Computed values

GeP (R-3m, #166), 2D sheet, 3-layer slab / rVV10 / average DOS within approximately ±0.2 eV of the Fermi level 0.066 states/eV per atom
barium tantalum arsenide (Ba2TaAs3) (Cmcm, #63), (100) face, t_film = 19.2 Å / r2SCAN+SOC (remark: doubtful) / average DOS within approximately ±0.2 eV of the Fermi level 0.294 states/eV per atom
Ga3NP2 (I-4m2, #119), (100) face, t_film = 3.6 Å / PBEsol+D3(BJ) / E_vac − E_VBM 5.0 eV
LaCoAl6 intermetallic (P4/mmm, #123), Ga_Al (5-fold site), 1 out of 24 / r²SCAN / lattice parameter along the a axis 4.206 Å / unit cell dimension c 8.337 Å / average bond length at the dopant site (5 nearest neighbors) 2.602 Å / relative change in mean atomic volume -0.431 %
Ti3Ir2Sn3 intermetallic (P-62m, #189), Nb_Ti, 1 out of 9 / HSE / average DOS within approximately ±0.4 eV of the Fermi level 0.521 states/eV per atom
scandium germanide (ScGe) (I41/amd, #141), (001) face, t_film = 10.0 Å / HISS (remark: doubtful: it includes the strain energy of another functional's geometry) / surface energy σ 1.1 J m⁻²
La2Ru3Ni intermetallic (R-3m, #166), neutral Ru_La, 24-atom supercell, referenced to the pure elements / LDA (remark: doubtful: it includes the strain energy of another functional's geometry) / defect formation enthalpy ΔH_f 3.4 eV
Pt2In3 (P-3m1) / GGA-PBEsol / average DOS within approximately ±0.4 eV of the Fermi level 0.267 states/eV per atom
Zr2TiGe2 (P4/mbm) / GGA-PBEsol / heat of formation -0.9 eV per atom
lead cadmium selenide (PbCd3Se4) (I-42m, #121) / GGA-PBEsol / average volume per atom 31 A^3/atom
HfSbTe (Immm, #71) / GGA-PBEsol (remark: without LO-TO splitting) / highest Γ-point phonon frequency 228 cm-1
Pb3SnSe2Te2 (P4mm), In substituting for Sn, 1 in 4 / HSE / calculated HOMO-LUMO gap 0.000 eV
magnesium cadmium mercury telluride (MgCd2Hg2Te5) (R3m, #160), (11-20) face, t_film = 6.9 Å / r²SCAN / surface energy σ 0.3 J m⁻²
PbSnTeS (Pmmm) / HSE (remark: doubtful: it includes the strain energy of another functional's geometry) / ΔE_mix vs. P4/mmm PbSnS2 and P4/mmm PbSnTe2 75.48 meV per atom
Sc6PtSn2 intermetallic (P31m, #157), neutral V_Sc (14-fold site), 27-atom supercell, referenced to the pure elements / GGA-PBEsol / defect formation enthalpy ΔH_f 2.2 eV
PtCu3 intermetallic (Pm-3m, #221), Sb_Cu, 1 out of 24 / HSE / substitution energy E_sub -0.9 eV
titanium nickel silicide (TiNi3Si8) (R-3m, #166), Ge_Si (site 1 of 4), 12.5% Ge doping / LDA / average DOS within approximately ±0.4 eV of the Fermi level 0.410 states/eV per atom
titanium niobium vanadium boride (TiNb2V2B6) (Cmmm, #65) / LDA / average DOS within approximately ±0.4 eV of the Fermi level 0.269 states/eV per atom
Mg6STe3Se2 (C2/m, #12) / GGA-PBEsol / G_Hill 37.11 GPa / Young's modulus E in the Hill approximation 91.31 GPa / largest normal-mode wavenumber at the simulation cell's Brillouin-zone center 313.1 cm-1 / ΔE_mix vs. C2/m Mg6SSe5 and C2/m Mg6STe5 18.46 meV per atom / ν_VRH 0.230 / longitudinal sound speed in the polycrystalline material 4.899 km/s
Hf3RhCo2 intermetallic (Cmmm, #65), (100) face, t_film = 9.0 Å / r²SCAN / surface energy σ 1.6 J m⁻²
mercury zinc sulfide (Hg2ZnS3) (Cmc21, #36), (100) face, t_film = 18.1 Å / PBEsol+SOC / E_vac − E_VBM 5.7 eV
FePd2Ni5 (I4/mmm), (100) surface, 9.1 Å film / r²SCAN / surface energy σ 2.1 J m⁻²
L12 Sn3U, (111) face, t_film = 7.9 Å / r2SCAN+SOC (remark: not the ground state) / calculated band gap 0.0 eV; vs experiment: bulk Sn3U (Pm-3m): band gap 0 eV (a metal, no gap)
Ca3Ir2Ga intermetallic (R-3c, #167), neutral Ir_i, simulation box of 24 atoms / HISS / average DOS within approximately ±0.4 eV of the Fermi level 0.345 states/eV per atom
calcium tin oxide (Ca2SnO4) (Pbam, #55) / HSE / calculated largest energy gap near the Fermi level 4.545 eV / calculated HOMO-LUMO gap 4.545 eV; vs experiment: band gap 5.05 eV
Cs8SeCl5Br2 (P2/m, #10), far configuration / PET-OMat-S (machine-learned potential) / energy of the pair relative to the two isolated defects 0.536 eV
W3TaS2Se6 (Pmm2, #25), Br_Se (site 1 of 3), 1 out of 12 / r2SCAN+rVV10 / lattice parameter along the a axis 3.304 Å / b 12.65 Å / unit cell dimension c 5.727 Å / average bond length at the dopant site (3 nearest neighbors) 2.597 Å / relative change in mean atomic volume -1.820 %
PtPd8Zn2 intermetallic (C2/m, #12), (100) face, t_film = 20.1 Å / r²SCAN / work function φ 4.6 eV
CoNiCu3Al5 (P4mm), Zn substituting for Al (site 5 of 5), 1 in 20 / r2SCAN+rVV10 (remark: doubtful: it includes the strain energy of another functional's geometry) / substitution energy E_sub 0.4 eV
Mn3Ni (P63/mmc) / r²SCAN / lattice parameter along the a axis 4.927 Å / unit cell dimension c 3.935 Å / mass per unit volume 8.975 g/cm³ / nearest-neighbor distance averaged over all atoms 2.392 Å / shortest interatomic distance 2.369 Å
Sc6CN2, (100)-oriented film, thickness ≈ 14 Å, indices referred to the ordered cell, Ga substituted for the outermost Sc / GGA-PBEsol / average DOS within approximately ±0.2 eV of the Fermi level 0.434 states/eV per atom
lithium hafnium chloride (Li2HfCl6) (R-3, #148), 2D sheet, 1L / r2SCAN+D3(BJ)-ATM / E_vac − E_VBM 8.5 eV